Computed values

Q: What does PET-OMat-S (machine-learned potential) give for La₃MnSb₅ (lanthanum manganese antimonide) [P6₃/mcm]?
A: The atomic volume is 27.8 Å³/atom.

Task: estimate the rev-vdW-DF2 result for In2IBr [C2/m].
Answer: mean first-shell distance at the In site 2.895 angstrom

Task: estimate the rVV10 result for C₁₆H₄₈Ge₄Ga₂P₂ [P1̄].
Answer: ΔEf -0.18 eV per atom

Q: What does TPSS give for molybdenum triselenide [Imma]?
A: The atomic volume is 23.0 Å³/atom.

Task: estimate the SevenNet-0 (machine-learned potential) result for cubic LAO [Pm3̄m] (+2% biaxial strain in the (001) plane).
Answer: atomic volume 11.3 Å³/atom
Measurements on unstrained LaAlO3 (Pm-3m) find a volume of 11.11 Å³/atom (diffraction).

Task: estimate the MGGAC result for intermetallic MnCo₇ [Fm3̄m].
Answer: net magnetization 1.91 Bohr magnetons per atom

Task: estimate the HSE06 result for CoPb2 [C2/m] (remark: doubtful: it relaxed to a cell whose proportions differ from the given one's by over 8%).
Answer: ΔEf 0.14 eV per atom

Task: estimate the r2SCAN result for In2SnBr2I4 [C2/m].
Answer: ΔEf -0.70 eV per atom

Q: What does BEEF-vdW give for C6H12Cl2HgN4O3 [P-1]?
A: The calculated band-gap energy is 3.04 eV.

Q: What does PBEsol give for In₃AlP₂Sb₂ [P3m1] (+0.5% biaxial strain in the (10-10) plane)?
A: The reflectivity at 589 nm is 41.07 %, the index of refraction n for 589 nm light is 4.351, the k at 589 nm is 0.950, the index of refraction n for 193 nm light is 0.884 and the k at 193 nm is 2.314.

Task: estimate the HSE06 result for LuCoGe₃ (lutetium cobalt germanide) [I4mm] (remark: without LO-TO splitting).
Answer: maximum zone-center phonon frequency (no LO-TO splitting) 324 cm-1

Q: What does r2SCAN+D3(BJ) give for C₂H₉N₁₁O₈ [C2/c]?
A: The unit-cell parameter a is 11.60 angstrom, the lattice parameter b is 8.091 angstrom, the density is 1.944 g/cc, the average nearest-neighbor distance ⟨dNN⟩ is 1.143 angstrom, the cell angle beta (conventional cell) is 115.0 deg and the shortest bond length from C to its first coordination sphere is 1.311 angstrom.
When C2H9N11O8 (C2/c) is measured, a = 11.892, b = 8.131, c = 13.038 Å (295 K, X-ray diffraction, on the paper's own axes).